Formula & lab value & Method & Volume [Å³ per atom] \\
\hline
rhombohedral iron trifluoride & volume 12.98 Å³/atom (diffraction) & r²SCAN+U & 12.8 \\